Calculated properties

[DFT (LDA)] NiTi in Pnma, (010)-oriented surface, 6.1 Å film (remark: doubtful: it includes the strain energy of another functional's geometry): γ_surf = 2.73 J m⁻²
[DFT-HSE06] ScAgAs2, (101) film, about 11 Å thick (on the ordered crystal's own axes), with Pd for the outermost Ag: electron work function = 3.79 eV
[DFT-HSE06] Zn4Ga in C2/m: mean atomic volume = 15.8 Å3/atom
[optB88-vdW] RuIr3 in P63/mmc, (10-10)-oriented surface, 9.4 Å film: electron work function = 5.25 eV
[HSE03] Fe5PtPd3Ni in P4mm: mean density of states in a window of roughly ±0.2 eV centred on E_F = 0.476 states/eV per atom, spin polarization around the Fermi energy = -56.23 %, largest atomic spin magnetic moment = 3.472 μB
[DFT-r2SCAN] InSn2 in I4/mmm, (001)-oriented surface, 7.4 Å film (remark: doubtful): mean density of states in a window of roughly ±0.2 eV centred on E_F = 0.676 states/eV per atom
[optB88-vdW] L10 NbIr: mean density of states in a window of roughly ±0.4 eV centred on E_F = 0.859 states/eV per atom
[r²SCAN+SOC] Sc2MoGa5 in I4mm, neutral Sc-site vacancy (V_Sc), 32-atom cell: mean density of states in a window of roughly ±0.4 eV centred on E_F = 0.370 states/eV per atom
[r²SCAN+SOC] FeSi-type TcSi, Pb-for-Si substitution (Pb_Si), 1 in 16 (remark: doubtful: it includes the strain energy of another functional's geometry): energy of substitution = 3.68 eV
[MACE-MPA-0 (machine-learned potential)] Ta4Ir5 in I4/mmm: G_Hill = 91.68 GPa, VRH-averaged elastic modulus E = 245.9 GPa, stiffness matrix element C11 = 346.2 GPa, stiffness matrix element C12 = 249.3 GPa, stiffness matrix element C13 = 199.4 GPa, stiffness matrix element C33 = 340.0 GPa
[DFT (LDA)] Ga2AlPAs2 in P3m1, neutral As-site vacancy (V_As) (site 3 of 4), 48-atom cell, from the pure elements (remark: doubtful: it includes the strain energy of another functional's geometry): defect formation energy = 3.85 eV
[DFT-HSE06] Cu2ZnSiS3Te in Cm, (010)-oriented surface, 3.8 Å film: γ_surf = 0.40 J m⁻²
[MACE-MPA-0 (machine-learned potential)] Ru4Co4NiRh3 in Fmm2: E_form = 0.11 eV per atom
[DFT-HSE06] YB6 in Pm-3m, Br-for-B substitution (Br_B), 1 in 24: energy of substitution = 6.18 eV
[DFT-PBEsol] In5N3As2 in R-3m: bulk modulus B = 109 GPa
[DD-RSH-CAM] M-YTaO4 in C2/c, Ba-for-Ta substitution (Ba_Ta), 1 in 4: calculated widest DOS gap near the Fermi level E_F = 1.968 eV, calculated electronic gap between occupied and empty levels = 0.988 eV, M_tot per cell = 3 μB, largest atomic spin magnetic moment = 0.693 μB [experiment: undoped YTaO4 (C2/c): band gap = 5.0 eV (transmittance)]
[vdW-DF-cx] Ca2Au3Al4Si2 in Cmmm (remark: doubtful: it includes the strain energy of another functional's geometry): E_form = -0.58 eV per atom
[DFT-r2SCAN] Tl2HfSe3 in P21/m: directional harmonic mean hole mass ⟨1/m_h*⟩⁻¹ = 0.306 m0
[r²SCAN+SOC] CaV2O6 in C2/m, Cr-for-vanadium substitution (Cr_V), 25% Cr: M_tot per cell = 1 μB, largest atomic spin magnetic moment = 1.000 μB, maximum magnitude of the site-projected orbital moment = 0.007 μB
[DFT-HSE06] In3Ga5N8 in Pm, neutral In-site vacancy (V_In) (site 1 of 3), 32-atom cell: avg. 1NN radial relaxation around the defect (+ outward, − inward) = 0.184 Å, largest atomic shift in the host crystal = 0.329 Å
[TASK] Hg2Zn2OF6 in Fd-3m, neutral F-site vacancy (V_F), 44-atom cell: calculated widest DOS gap near the Fermi level E_F = 1.588 eV, calculated electronic gap between occupied and empty levels = 0.000 eV
[HSE06+D3(BJ)] SnPt3S4Se4 in P-3m1: calculated widest DOS gap near the Fermi level E_F = 0.910 eV, calculated electronic gap between occupied and empty levels = 0.910 eV
[SevenNet-l3i5 (machine-learned potential)] Co2PtAl4 in C2/m: mean atomic volume = 13.7 Å3/atom
[DFT-r2SCAN] TiNi2Cu in Pmmn, (100) surface, 8.3 Å film: γ_surf = 2.12 J m⁻²
[DFT-HSE06] MgPt6Sn in P4/mmm, neutral Pt vacancy (next to 2 Mg, 8 Pt and 2 Sn), 32-atom cell, from the pure elements (remark: doubtful: it includes the strain energy of another functional's geometry): defect formation energy = 1.51 eV
[DFT-r2SCAN] KNa2AcI6 in R3, neutral Na-site vacancy (V_Na) (site 2 of 2), 30-atom cell: M_tot per cell = 1 μB, largest atomic spin magnetic moment = 0.126 μB
[TPSS] tetragonal SiS2 in I-42d, Ir-for-Si substitution (Ir_Si), 1 in 8: M_tot per cell = 1 μB, largest atomic spin magnetic moment = 0.451 μB
[vdW-DF2] Mo3NiB3 in Cmcm, Ta-for-Mo substitution (Ta_Mo) (15-fold site), 1 in 18 (remark: doubtful: it includes the strain energy of another functional's geometry): energy of substitution = -0.67 eV
[DFT-r2SCAN] PuOBr in P4/nmm, (100)-oriented surface, 4.0 Å film: largest atomic spin magnetic moment = 4.986 μB
[DFT-HSE06] Li5ReO6 in C2/m: calculated widest DOS gap near the Fermi level E_F = 3.732 eV, calculated electronic gap between occupied and empty levels = 3.732 eV
[DFT-HSE06] FePt4Zn in P4/mmm, (110)-oriented surface, 3.9 Å film (remark: doubtful: it includes the strain energy of another functional's geometry): γ_surf = 1.96 J m⁻²
[DFT-HSE06] Sc3Au2CuZn3 in P-62m, (10-10) surface, 6.1 Å film: calculated band gap = 0.00 eV